Simulation summary

| formula | symmetry | case | method | remark | result | expt. |
|---|---|---|---|---|---|---|
| LuAlO3 | R3c | - | SevenNet-0+D3(BJ) (machine-learned potential) | - | mean atomic volume 10.1 Å³/atom | - |
| rock-salt sodium bromide | Fm-3m, no. 225 | (111) biaxial strain, ε = +0.75% | PBE | without LO-TO splitting | highest-frequency Γ mode without LO–TO splitting 125 cm⁻¹ | NaBr (Fm-3m): highest zone-centre phonon 135 cm⁻¹ (film, far-infrared transmission) |
| Sn4PtSe10 | P-3m1, no. 164 | ε_[11-20] = +1%, uniaxial | rev-vdW-DF2 | - | mean atomic volume 25.0 Å³/atom | - |
| TaNbO5 | Pm, no. 6 | (001) biaxial strain, ε = +1.5% | PBEsol | - | E_strained − E_unstrained 8.592 meV/atom; average in-plane normal stress (+ tensile, − compressive) 6.928 GPa | - |
| CsCl-type TiOs | - | - | LDA | - | mean density of states in a window of roughly ±0.2 eV centred on EF 0.205 states/eV per atom; mean Fermi velocity ⟨vF⟩ 7.842 10⁵ m/s; Hill-averaged shear modulus GH 145.4 GPa; aggregate Young's modulus Y (VRH) 372.3 GPa; C11 516.6 GPa; C12 165.0 GPa | - |
| Pt2Re2SeTe7 | P3m1, no. 156 | - | rVV10 | - | mean atomic volume 26.5 Å³/atom | - |
| MnFeGa4O8 | F-43m, no. 216 | - | PET-OMat-S (machine-learned potential) | not the ground state | mean atomic volume 11.2 Å³/atom | - |
| BaSrHfTiO6 | F-43m, no. 216 | - | MACE-MPA-0 (machine-learned potential) | - | E_form -3.38 eV per atom | - |
| HfTiSi2O8 | I-4m2 | -2.4% biaxial strain in the (001) plane | PBE | doubtful | average electron effective mass 3.14 m0 | - |
| Sn5Ge7 | C2, no. 5 | - | HSE06 | - | theoretical minimum direct energy gap 0.583 eV | - |
| RuCo2Ni | P4/mmm | - | optB88-vdW | - | theoretical E_gap 0.00 eV | - |
| TiNb2CN2 | P3m1, no. 156 | - | PET-OMAD-S (machine-learned potential) | - | mean atomic volume 10.3 Å³/atom | - |
| Ti2Se3S | - | two-dimensional structure | HSE06 | - | E_vac − E_CBM 5.39 eV | - |
| Li2TaNbO6 | R3, no. 146 | - | PBEsol | doubtful | average electron effective mass 1.22 m0 | - |
| theta-aluminum oxide | C2/m, no. 12 | strained +3.38% in shear between [001] and [010] | MACE-MPA-0 (machine-learned potential) | - | E_strained − E_unstrained 2.233 meV/atom; stress in shear 2.171 GPa | - |
| ilmenite-type lithium tantalate | - | - | PBE | - | directional harmonic mean hole mass ⟨1/mh*⟩⁻¹ 1.808 m0 | - |
| GaAlN2 | P3m1, no. 156 | (0001) biaxial strain, ε = +2% | GW (G0W0 from PBE) | - | theoretical E_gap 4.02 eV | - |
| YScInN3 | I4mm | - | LDA | - | directional harmonic mean hole mass ⟨1/mh*⟩⁻¹ 0.369 m0 | - |
| Ba2CuTe3 | P-6, no. 174 | under 2 GPa | PBEsol | doubtful | DOS at the Fermi level 1.355 states/eV per atom | - |
| Hg2SSe | P63mc | - | SevenNet-l3i5 (machine-learned potential) | - | bulk modulus B 46 GPa | - |
| Ru2Co2NiSi10 | Cm, no. 8 | (001) biaxial strain, ε = +1% | MACE-MPA-0 (machine-learned potential) | - | E_strained − E_unstrained 1.719 meV/atom; average in-plane normal stress (+ tensile, − compressive) 1.977 GPa | - |
| defect chalcopyrite cadmium thioaluminate | - | under 4 GPa | PBEsol | - | theoretical minimum direct energy gap 3.019 eV | CdAl2S4 (I-4) at ambient pressure: band gap 3.82 eV (single crystal, 295 K, transmittance and reflectance) |
| InGaN2 | P3m1, no. 156 | - | r2SCAN | - | theoretical E_gap 0.66 eV | In0.5Ga0.5N (alloy, wurtzite, P63mc): band gap 1.75 eV (film, 295 K, optical absorption) |
| cadmium metastannate | C2/m, no. 12 | (001) biaxial strain, ε = -3% | r2SCAN | - | mean atomic volume 12.8 Å³/atom | - |
| delafossite silver aluminum oxide | R-3m, no. 166 | ε_[0001] = -1.2%, uniaxial | PBEsol | - | lowest q = 0 optical phonon frequency ν_opt (minus sign if imaginary) 99.10 cm⁻¹ | - |
| CsO3Cl | Pnma | +3.6% biaxial strain in the (001) plane, other dimensions held | r2SCAN | doubtful | directional harmonic mean hole mass ⟨1/mh*⟩⁻¹ 5.807 m0 | - |
| B3 beryllium selenide | - | ε_[110] = +1%, uniaxial | PBEsol | without LO-TO splitting | highest-frequency Γ mode without LO–TO splitting 508 cm⁻¹ | BeSe (F-43m): highest zone-centre phonon 501 cm⁻¹ (film, Raman scattering) |
| BaSn3O6 | R3m | - | PBEsol | - | E_form -1.49 eV per atom | - |
| Sc2Ge2Se5 | P-3m1, no. 164 | - | HSE06 | - | theoretical minimum direct energy gap 1.182 eV | - |
| GeSi9 | I-4m2, no. 119 | - | LDA | - | E_form 0.00 eV per atom | - |
| TaW | Cmmm | - | MS2 | - | mean atomic volume 16.4 Å³/atom | - |
| CdMnZnS3 | Imm2, no. 44 | (001) biaxial strain, ε = -0.75% | PBEsol | doubtful | directional harmonic mean hole mass ⟨1/mh*⟩⁻¹ 2.550 m0 | - |